DFT results

compound  symmetry  case  theory  remark  highest Γ-point phonon frequency [cm⁻¹]  expt.
Ge4S6SeTe  R3m  -  PET-OMat-S (machine-learned potential)  without LO-TO splitting  317  -
Cd2Zr2Zn  I4/mmm  -  DFT-PBEsol  without LO-TO splitting  188  -
Al₂CaBa₂As₄  C2/m  -  DFT-PBEsol  without LO-TO splitting  372  -
Zn4As2IBr  I-4  +1.6% biaxial strain in the (100) plane, other dimensions held  DFT-r2SCAN  without LO-TO splitting  289  -
PbSe₂  Pa3̄  +2.4% isotropic strain within the (111) plane  SevenNet-0 (machine-learned potential)  without LO-TO splitting  232  -
CuCsSe  Cmcm  -1.2% axial strain in the [100] direction  DFT-PBEsol  without LO-TO splitting  338  -
Sn₄PtPd  P4/mmm  -  DFT-HSE06  without LO-TO splitting  171  -
Zr₂SiAsTe₂  P4̄m2  -  rVV10  without LO-TO splitting  318  -
SnZr₆Al  P6̄m2  -  PET-OMAD-S (machine-learned potential)  without LO-TO splitting  254  -
Sr₂BaO₃  Immm  -  MACE-MPA-0 (machine-learned potential)  without LO-TO splitting  452  -
Nb2Pd2LiAg  Amm2  on the lattice of Zr2Pd2LiAg  MACE-MPA-0 (machine-learned potential)  without LO-TO splitting  382  -
In2Al2NSb3  Amm2  -  DFT-r2SCAN  without LO-TO splitting  925  -
AgLaTe  P4/nmm  -  DFT-PBEsol  without LO-TO splitting  147  -
Zn₄BeSeTe₄  Imm2  -  DFT-r2SCAN  without LO-TO splitting  463  -
ordered In₀.₆Al₀.₄P₀.₈Sb₀.₂  R3m  -  PET-MAD-S 1.6 (machine-learned potential)  without LO-TO splitting  442  -
SO₂  Aea2  -  DFT (LDA)  without LO-TO splitting  1229  highest zone-centre phonon = 1322 cm⁻¹ (infrared absorption)